Simulation summary

Within r²SCAN, Co2ZrSi2 [I4/mmm] is found to have a lattice parameter along the a axis of 3.720 Å, a c of 9.596 Å, a theoretical density of 6.634 g/cm3, a mean NN distance of 2.357 Å and a mean nearest-neighbour (NN) distance of zirconium for a coordination number of 16 of 2.959 Å.
Within r²SCAN, BaSi2 [P6/mmm] is found to have a lattice parameter along the a axis of 4.114 Å, a c of 5.117 Å, a theoretical density of 4.285 g/cm3, a mean NN distance of 2.747 Å and a mean nearest-neighbour (NN) distance of barium for a coordination number of 12 of 3.491 Å. When it is measured, a = 4.39, c = 4.83 Å (diffraction). When BaSi2 (orthorhombic BaSi2 type, Pnma) is measured, the density is 3.54 g/cm³.
Within PBEsol, CoPtNi [P-6m2] is found to have a lattice parameter along the a axis of 4.043 Å, a c of 2.586 Å, a theoretical density of 14.19 g/cm3, a mean NN distance of 2.418 Å and a mean nearest-neighbour (NN) distance of cobalt for a coordination number of 11 of 2.562 Å.
Within r²SCAN, reidite (ZrSiO4) [I41/a] is found to have a lattice parameter along the a axis of 4.742 Å, a c of 10.53 Å, a theoretical density of 5.143 g/cm3, a mean NN distance of 1.734 Å and a mean nearest-neighbour (NN) distance of zirconium for a coordination number of 8 of 2.211 Å. When ZrSiO4 (I41/a) is measured, a = 4.734 Å (scheelite) and the density is 5.16 g/cm³ (reidite, scheelite type).
ScTe [P63/mmc] was studied in r²SCAN, where its lattice parameter along the a axis equals 4.131 Å, its c equals 13.75 Å, its theoretical density equals 5.640 g/cm3, its mean NN distance equals 2.919 Å and its mean nearest-neighbour (NN) distance of scandium for a coordination number of 6 equals 2.940 Å. Experiment gives it a = 4.097, c = 13.602 Å (293 K, diffraction). Experiment gives ScTe (hexagonal, P63/mmc) a density of 5.65 g/cm³ (298 K).
Mo2CoNi [I4/mmm] was studied in PBEsol, where its lattice parameter along the a axis equals 3.696 Å, its c equals 7.394 Å, its theoretical density equals 10.18 g/cm3, its mean NN distance equals 2.613 Å and its mean nearest-neighbour (NN) distance of molybdenum for a coordination number of 12 equals 2.614 Å.
HfPtNi4 [F-43m] was studied in PBEsol, where its lattice parameter along the a axis equals 6.667 Å, its theoretical density equals 13.63 g/cm3, its mean NN distance equals 2.484 Å and its mean nearest-neighbour (NN) distance of nickel for a coordination number of 6 equals 2.357 Å.
A 2D slab of Mg2Ga2S5 (two layers, parallel, S over S) was studied in HSE06+D3, where its lattice parameter along the a axis equals 3.684 Å, its mean NN distance equals 2.337 Å, its vertical distance between the top and bottom atoms equals 27.91 Å and its spacing d between monolayer centers in the bilayer equals 15.89 Å.
Within HSE06+D3, GeS2 [P21/c] is found to have a lattice parameter along the a axis of 6.415 Å, a length of lattice vector b of 8.128 Å, a c of 6.043 Å, a theoretical density of 2.961 g/cm3, a mean NN distance of 2.214 Å and an angle β between the conventional lattice vectors a and c of 103.2 deg. When GeS2 (phase not stated) is measured, the density is 2.9 g/cm³.
A 2D slab of SrH2S2 (two layers, parallel, H over S) was studied in HSE06+D3, where its lattice parameter along the a axis equals 4.649 Å, its vertical distance between the top and bottom atoms equals 11.38 Å and its spacing d between monolayer centers in the bilayer equals 5.989 Å.
BaNiS3 [P63/mmc] was studied in r²SCAN, where its lattice parameter along the a axis equals 6.608 Å, its c equals 5.740 Å, its theoretical density equals 4.471 g/cm3, its mean NN distance equals 2.486 Å and its mean nearest-neighbour (NN) distance of barium for a coordination number of 12 equals 3.415 Å.
Within r2SCAN+D3(BJ), 2H-TaS2 [P63/mmc] is found to have a lattice parameter along the a axis of 3.320 Å, a c of 12.10 Å, a theoretical density of 7.046 g/cm3, a mean NN distance of 2.466 Å and a mean nearest-neighbour (NN) distance of tantalum for a coordination number of 6 of 2.466 Å. Experimentally, TaS2 (P63/mmc) has a = 3.317, c = 12.11 Å (powder XRD) and a density of 6.86 g/cm³ (hexagonal).